Calculated properties

Formula; Symmetry; System; Theory; Average volume per atom [Å3/atom]; observed
LuO8Y3; Cm; -; PBEsol; 12.5; -
alpha-bismuth(III) telluride; -; +3% axial strain in the [11-20] direction; SevenNet-l3i5+D3(BJ) (machine-learned potential); 33.8; unstrained Bi2Te3 (R-3m): volume 33.95 Å³/atom (diffraction)